Simulation summary

According to DFT-PBEsol, trigonal MgNdNi2P2 [P-3m1, no. 164] has an average volume per atom of 15 Å3/atom.
At the r²SCAN+D3(BJ) level, monoclinic HfZr2S2Te4 [Cm, no. 8] (biaxial ε_∥ = -1.2%, (001) plane) shows an average volume per atom of 28 Å3/atom.
According to AM05, trigonal SrRu2S6 [P-31m, no. 162] has an average volume per atom of 18 Å3/atom.
According to MACE-MPA-0 (machine-learned potential), ZrO2 [Pbca] has an average volume per atom of 14 Å3/atom. Measurements on ZrO2 (P21/c) find a volume of 11.72 Å³/atom (diffraction).
At the DFT-r2SCAN level, hexagonal Y3NiLiCuAl3 [P-62c, no. 190] (biaxial ε_∥ = +0.8%, (0001) plane) shows an average volume per atom of 20 Å3/atom.
According to MACE-MPA-0 (machine-learned potential), FeCo2Pd [P4/mmm] has an average volume per atom of 13 Å3/atom.
According to PET-MAD-S 1.6+D3(BJ) (machine-learned potential), monoclinic HfZrTi2S4Se4 [C2/m, no. 12] has an average volume per atom of 22 Å3/atom.
At the PET-OMat-S (machine-learned potential) level, TaMoN [P4/nmm] (at 1.5 GPa) shows an average volume per atom of 12 Å3/atom. As measured, TaMoN (P4/nmm) at ambient pressure has a volume of 12.34 Å³/atom (diffraction).